## NaAgAl2S4 (I-4, No. 82), biaxial ε_∥ = -1%, (001) plane
N12 results
strain energy E_s: 0.722 meV/atom
direction-averaged in-plane stress σ_ip (positive for tension): -0.488 GPa

## YTeF (P63mc, No. 186)
PBEsol+D3(BJ) results
average electron effective mass: 0.93 mₑ

## BaLaIn4 (P6/mmm, No. 191)
MACE-MPA-0 (machine-learned potential) results
incompressibility: 27 GPa

## ordered ZrS0.5Se0.5Te (P3m1, No. 156)
DFT (LDA) results
N(E) within ~0.4 eV of E_F: 0.322 states/eV per atom

## CaMn2Sn2 (I4/mmm, No. 139), constrained to the BaMn2Sn2 lattice
SCAN+rVV10 results
magnetic moment: 0.0 Bohr magnetons per atom

## NiZrO3 (R-3), +1% biaxial strain in the (10-10) plane
r2SCAN+rVV10 results
volume per atom: 11 A^3/atom

## In7NP6 (I-4m2, No. 119)
DFT (PBEsol) results
volume per atom: 24 A^3/atom

## In2Ga2N3As (Pmm2, No. 25), constrained to the In2Al2N3As lattice
DFT (PBEsol) results
softest optical mode frequency at q = 0 (negative if unstable): 53.63 cm⁻¹

## orthorhombic lanthanum tantalate, biaxial ε_∥ = -3%, (100) plane
hybrid DFT (HSE06) results
remark: without LO-TO splitting
top zone-centre optical mode: 870 cm⁻¹
measured: unstrained LaTaO4 (P21/c): highest zone-centre phonon 832 cm⁻¹ (polycrystal, 97.5% dense, infrared reflectivity fit)

## LiGaSiSe4 (I-4, No. 82)
DFT (r2SCAN) results
static ε_r: 8

## indium bismuthide (InBi) (P4/nmm, No. 129)
PET-OMat-S (machine-learned potential) results
ΔH_f: 0.0 eV atom⁻¹

## ordered Sn0.5Si2Ge0.5C2 (Cm, No. 8)
DFT (LDA) results
N(E) within ~0.2 eV of E_F: 0.087 states/eV per atom

## MgCd2SeSTe (Cm), +2% biaxial strain in the (001) plane
PET-OMat-S+D3(BJ) (machine-learned potential) results
softest optical mode frequency at q = 0 (negative if unstable): 43.65 cm⁻¹

## SrNi2Si2N (I4/mmm, No. 139)
DFT (LDA) results
calculated band gap: 0.0 eV

## TiPdNiAl (F-43m, No. 216)
DFT (r2SCAN) results
N(E) within ~0.2 eV of E_F: 0.811 states/eV per atom
Fermi velocity averaged over the Fermi surface: 3.295 10⁵ m/s

## BaCa2As2 (P-3m1)
PET-OMAD-S (machine-learned potential) results
isotropic shear modulus μ (Hill approximation): 20.13 GPa
aggregate Young's modulus Y (VRH): 50.94 GPa
stiffness matrix element C11: 64.55 GPa
stiffness matrix element C12: 28.40 GPa
stiffness matrix element C13: 25.46 GPa
stiffness matrix element C33: 44.35 GPa